Simulation summary

1. MnCl2 in P-3m1: HSE06 calculated minimum direct band gap 4.77 eV
2. Ag3Sc(AsO4)2 in C2/m, No. 12: HSE06 calculated minimum direct band gap 2.84 eV, calculated Eg^SOC 2.61 eV
3. Nd3NiAlS7 in P63, No. 173: HSE06 (remark: 4f levels left out) calculated minimum direct band gap 3.02 eV
4. KNa2AsS4 in I-42m: HSE06 calculated minimum direct band gap 3.12 eV, calculated Eg^SOC 3.11 eV
5. CsKRuO4 in P21/m, No. 11: HSE06 calculated minimum direct band gap 2.70 eV
6. orthorhombic silver indium sulfide: HSE06 calculated minimum direct band gap 1.61 eV, calculated Eg^SOC 1.59 eV [experiment: band gap 1.94 eV (powder, diffuse reflectance), band gap 1.98 eV (300 K, polarized electroreflectance)]
7. BABF in P-62c, No. 190: HSE06 calculated minimum direct band gap 8.40 eV, calculated Eg^SOC 8.30 eV [experiment: optical gap 7.52 eV (UV absorption edge)]
8. PbAc2S4 in I-42d, No. 122: HSE06 calculated minimum direct band gap 3.16 eV, calculated Eg^SOC 2.61 eV, calculated SOC-corrected minimum direct gap 2.77 eV
9. CsHI in Immm, No. 71: HSE06 calculated minimum direct band gap 5.14 eV, calculated Eg^SOC 4.79 eV, calculated SOC-corrected minimum direct gap 4.82 eV
10. Ba3ThZr2O9 in P-3m1, No. 164: HSE06 calculated minimum direct band gap 5.15 eV, calculated Eg^SOC 4.81 eV, calculated SOC-corrected minimum direct gap 4.94 eV
11. Mn3WO6 in R3, No. 146: HSE06 calculated minimum direct band gap 3.11 eV, calculated Eg^SOC 2.96 eV
12. TlAg2CoF8 in P2/m, No. 10: HSE06 calculated minimum direct band gap 2.28 eV, calculated Eg^SOC 2.22 eV